Simulation summary

[RPBE] PtCuAl(010) surface (Ima2), t_film = 9.8 Å: E_vac − EF = 4.34 eV
[PBEsol] W2MoSi6 (Fmmm), (110) surface, 5.9 Å film: mean NN distance = 2.423 Å, slab thickness between the outermost nuclei = 5.396 Å, minimum interatomic distance = 2.327 Å
[PBE] Hf6Ni16Ge7 (Fm-3m), Sn substituting for Ge (site 2 of 2), 1 in 7 (remark: doubtful: it includes the strain energy of another functional's geometry): ΔE_sub = 1.26 eV
[MACE-MPA-0 (machine-learned potential)] thortveitite-type Cd2V2O7: G_Hill = 26.69 GPa, Hill-averaged Young's modulus = 72.16 GPa, ν (Hill average) = 0.351, longitudinal wave velocity of the polycrystalline aggregate = 5.132 km s⁻¹, polycrystalline transverse sound velocity = 2.456 km s⁻¹, Debye characteristic temperature from elastic data = 333.7 K
[SevenNet-l3i5 (machine-learned potential)] W3Ge2Si4 (C2/m), (001) surface, 13.7 Å film: E_surf = 1.53 J/m2
[PBEsol] Ag2NiSn(100) surface (P4/nmm), t_film = 8.4 Å: E_vac − EF = 4.48 eV
[PBEsol] heazlewoodite (Ni3S2), (0001) facet, t_film = 9.3 Å: E_surf = 1.55 J/m2
[PBE0@PBE] YAlO3 (P3m1): calculated Eg = 5.20 eV
[r2SCAN+rVV10] rock salt AgCl(001) surface, t_film = 5.4 Å: calculated Eg = 1.84 eV; vs experiment: bulk AgCl (rock-salt, Fm-3m): band gap 3.2 eV (300 K, indirect)
[MACE-MPA-0 (machine-learned potential)] wurtzite GaP (P6_3mc), H_i (q = 0) defect, Ga-rich environment, 36 atoms per supercell: formation enthalpy = 1.16 eV
[PBE] Ga2Al5P2As5 (Cm), As_P (q = 0) defect (site 1 of 2), 42-atom supercell, elemental reference states: formation enthalpy = 0.23 eV
[r2SCAN] Pd(110) surface (Fm-3m), t_film = 9.6 Å (remark: doubtful: it includes the strain energy of another functional's geometry): E_surf = 1.76 J/m2; vs experiment: Pd (fcc, Fm-3m): mean surface energy 2.1 J/m²
[SevenNet-l3i5 (machine-learned potential)] AgHg3Li12 (Pm-3m): ΔHf = -0.25 eV atom⁻¹
[LDA] MgSn2O4 (Imma), neutral Mg vacancy, 28-atom cell: average nearest-neighbor outward relaxation at the defect site = 0.342 Å, greatest distance moved by any host atom = 0.379 Å
[vdW-DF-cx] NbW2 (Fmmm), (100) surface, 6.4 Å film: calculated Eg = 0.00 eV
[RPBE] MnP (Pnma): magnetic moment per atom = 0.67 μB/atom; vs experiment: saturation moment per atom 0.6 μB (B31, 2S per Mn from saturation magnetization)
[PBE] Sn2S3Se (Ima2): cell volume per atom = 25.3 Å³/atom
[WC] CsKBr2(11-20) surface (R-3m), t_film = 9.9 Å: CBM depth below vacuum = 1.69 eV
[PBEsol] ScInGa2O6(10-10) surface (P-3m1), t_film = 8.6 Å: CBM depth below vacuum = 4.51 eV
[r2SCAN] TiAgAl2 (P4/mmm), Va_Al (q = 0) defect, 32 atoms/cell: average nearest-neighbor outward relaxation at the defect site = -0.012 Å, greatest distance moved by any host atom = 0.110 Å
[LDA] BiSbTe3 (R3m), Va_Te (q = 0) defect (next to 3 Sb), 35 atoms/cell: calculated maximum bandgap in the neighbourhood of the Fermi energy = 0.255 eV, calculated HOMO-LUMO gap = 0.255 eV
[r2SCAN+D4] BaSrCd4P4 (C2/m), Cu_i (q = 0) defect, 30-atom supercell, elemental reference states (remark: doubtful: it includes the strain energy of another functional's geometry): formation enthalpy = 1.89 eV
[WC] WMo, (001)-oriented film, ~13 Å thick ({110} of the parent cubic lattice) (remark: doubtful: the average over energy may be far from the value at the Fermi level itself, and can even change the other way): average DOS within approximately ±0.2 eV of the Fermi level = 0.670 states/eV per atom
[PBE] W(001) surface (Pm-3n), t_film = 5.7 Å (remark: doubtful): average DOS within approximately ±0.2 eV of the Fermi level = 1.114 states/eV per atom
[r2SCAN] ZrGeO4 (Cmmm): cell volume per atom = 11.1 Å³/atom; vs experiment: ZrGeO4 (I41/a): volume 10.41 Å³/atom (diffraction)
[LDA] LaAsI6 (R3): cell volume per atom = 39.6 Å³/atom
[PET-OMat-S (machine-learned potential)] In2Ga2AlP5 (Cm): cell volume per atom = 22.9 Å³/atom
[r2SCAN+rVV10] Zr4CN3 (R-3m), Nb_Zr defect (next to 3 C and 3 N), 1 out of 16 (remark: doubtful: it includes the strain energy of another functional's geometry): ΔE_sub = 1.25 eV
[LDA] ferroelectric LiTaO3(11-20) surface, t_film = 10.3 Å: IP = 7.10 eV
[HSE06@PBE] WMoS4 (Pmmn), atomically thin sheet, 2-layer slab: calculated minimum direct energy gap = 2.166 eV; vs experiment: bulk WMoS4 (alloy, P63/mmc): smallest direct gap 1.85 eV (photoluminescence)
[PET-OMat-S+D3(BJ) (machine-learned potential)] Ga2In3As5(11-20) surface (R3m), t_film = 6.3 Å: E_surf = 0.69 J/m2
[PBEsol] W5Mo2 (Fmmm): average DOS within approximately ±0.2 eV of the Fermi level = 0.530 states/eV per atom